1. caesium hexafluoroantimonate (CsSbF6) (R-3m, No. 166): DFT (r2SCAN) volume per atom 19 Å^3/atom; vs measured: CsSbF6 (R-3): volume = 18.62 Å³/atom (diffraction)
2. LiCu3Be2 (P4/mmm, No. 123): DFT (r2SCAN) volume per atom 11 Å^3/atom
3. Ac2IrTl4In4 (P4/mmm, No. 123): DFT (r2SCAN) volume per atom 28 Å^3/atom
4. MgPt4Al4 (R-3m, No. 166): DFT-PBE volume per atom 16 Å^3/atom
5. Y2TcSi2 (C2/m, No. 12): DFT (r2SCAN) volume per atom 20 Å^3/atom
6. K2PbH2S3 (Cm): r2SCAN+rVV10 volume per atom 23 Å^3/atom
7. Au3NbTe4 (Fmm2, No. 42): DFT (r2SCAN) volume per atom 30 Å^3/atom
8. Lu4YB2N2 (P-3m1, No. 164): DFT (r2SCAN) volume per atom 16 Å^3/atom
9. K2PdTe (Cmcm, No. 63): r2SCAN+rVV10 volume per atom 30 Å^3/atom
10. h-boron nitride (P63/mmc, No. 194): rev-vdW-DF2 volume per atom 9 Å^3/atom; vs measured: volume = 9.04 Å³/atom (diffraction)
11. Rh2TaSn (I4/mmm): DFT-PBEsol volume per atom 16 Å^3/atom
12. LiY3Ir2I2 (R-3m, No. 166): r2SCAN+rVV10 volume per atom 26 Å^3/atom